Calculated properties

crystal & symmetry & theory & remark & formation energy [eV per atom] & experimental value \\
\hline
Fe$_2$GaGe & No. 225 & revTPSS & - & -0.17 & - \\
BaSrPb$_4$As$_4$ & No. 10 & r2SCAN+rVV10 & - & -0.70 & - \\
Pt$_3$CuAl$_2$ & No. 123 & hybrid DFT (HSE06) & - & -0.93 & - \\
Ti$_2$SnN & No. 166 & PET-MAD-S 1.6 (machine-learned potential) & - & -1.17 & - \\
TiHf & No. 51 & hybrid DFT (HSE06) & doubtful: it includes the strain energy of another functional's geometry & 0.05 & - \\
Li$_5$InO$_4$ & No. 10 & DFT (r2SCAN) & - & -1.97 & - \\
HfMoSi & No. 46 & revTPSS & - & -0.64 & - \\
NiCu$_3$ & No. 65 & DFT (r2SCAN) & - & 0.02 & - \\
Rb$_4$Li$_4$Te$_3$Se & No. 107 & SCAN & doubtful: it includes the strain energy of another functional's geometry & -1.26 & - \\
trigonal Ge$_2$Bi$_2$Te$_5$ & - & DFT (LDA) & - & -0.14 & formation enthalpy = -210 kJ/mol (powder, 298 K, EMF of concentration cells) \\
In$_2$Al$_2$As$_3$Sb & No. 160 & PET-MAD-S 1.6 (machine-learned potential) & - & -0.40 & - \\
Cu$_4$ZrS$_4$ & No. 121 & DFT (LDA) & - & -0.72 & - \\
ThCr2Si2-type BaRu2As2 & I4/mmm & DFT (PBEsol) & - & -0.70 & - \\
Mg$_3$Cd$_3$Se$_2$Te$_4$ & No. 156 & PBEsol+D3(BJ) & doubtful: it includes the strain energy of another functional's geometry & -0.61 & - \\
TiMoSi & No. 46 & vdW-DF3-opt1 & - & -0.55 & - \\
Mg$_2$RhAu$_4$ & No. 139 & vdW-DF2 & - & -0.39 & - \\
AuCuInGaTe$_4$ & No. 82 & PET-OMAD-S (machine-learned potential) & - & -0.18 & - \\
RbCsAu4P2 & I-4m2 & DFT (LDA) & - & -0.35 & - \\
In$_2$Ga$_3$N$_3$As$_2$ & No. 160 & r2SCAN+D3(BJ)-ATM+SOC & - & -0.10 & - \\
MgPd$_2$Ga & No. 123 & DFT (PBEsol) & - & -0.70 & - \\
GaSb3As4 & P-3m1 & MS-B86bl & - & 0.08 & - \\
YNbGe & No. 129 & hybrid DFT (HSE06) & - & -0.76 & - \\
Sr$_2$ZnGa$_3$Al$_4$ & No. 115 & DFT (PBEsol) & - & -0.35 & - \\
Sr$_3$NF$_3$ & No. 11 & PET-MAD-S 1.6 (machine-learned potential) & - & -3.00 & - \\